DFT results

When cubic potassium trifluorocobaltate(II) is calculated with LAK, the lattice constant a is 4.071 Å. In the lab, it shows a = 4.069 Å.